With PBE+D3, we obtain for CePt in Cmcm a Ce spin magnetic moment ms of 0.43 Bohr magnetons.
Calculations on Ce15B8N25 in R-3c with r2SCANh yield a Ce spin magnetic moment ms of 0.78 Bohr magnetons.
With revPBE+D3, we obtain for CeCu2Si2 in #139 a Ce spin magnetic moment ms of 0.00 Bohr magnetons. Experiment gives it an ordered moment of 0.1 μB (for Ce, spin-density wave, stoichiometric, approximate, neutron scattering).
With optB88-vdW, we obtain for NaCeP2Se6 in P21/c a Ce spin magnetic moment ms of 1.00 Bohr magnetons.
With HSE, we obtain for CeRu4Sb12 in Im-3 a Ce spin magnetic moment ms of 1.04 Bohr magnetons.
Calculations on Ce6Si4S17 in P-1 with r2SCAN+D4 yield a Ce spin magnetic moment ms of 1.00 Bohr magnetons.
With optB88-vdW, we obtain for CeCo3B2 in P6/mmm a Ce spin magnetic moment ms of 0.00 Bohr magnetons and a Co spin magnetic moment ms of 0.00 Bohr magnetons.
Calculations on CeAl2 in Fd-3m with optB86b-vdW yield a Ce spin magnetic moment ms of 0.76 Bohr magnetons. In experiments on CeAl2 (Fd-3m), the ordered moment is 0.8 μB (for Ce, approximate amplitude of sinusoidally modulated moment (spin density wave)).
Calculations on skutterudite CeOs4P12 with HSEsol yield a Ce spin magnetic moment ms of 0.87 Bohr magnetons.
Calculations on Tl2CeP2S7 in #14 with optB86b-vdW yield a Ce spin magnetic moment ms of 0.95 Bohr magnetons.
With optB88-vdW, we obtain for cerium tritelluride in #63 a Ce spin magnetic moment ms of 0.79 Bohr magnetons.
Calculations on zircon-type cerium vanadate with BLYP yield a Ce spin magnetic moment ms of 0.81 Bohr magnetons.
With MS2, we obtain for filled skutterudite CeFe4P12 in Im-3 a Ce spin magnetic moment ms of 0.41 Bohr magnetons.
Calculations on α-Ce3Al with r²SCAN yield a Ce spin magnetic moment ms of 0.80 Bohr magnetons.
With r²SCAN, we obtain for CeIn3 in #221 a Ce spin magnetic moment ms of 0.96 Bohr magnetons. Measurements on it find an ordered moment of 0.6 μB (for Ce, neutron scattering).
With HSE06+D3, we obtain for C15 CePt2 a Ce spin magnetic moment ms of 1.00 Bohr magnetons.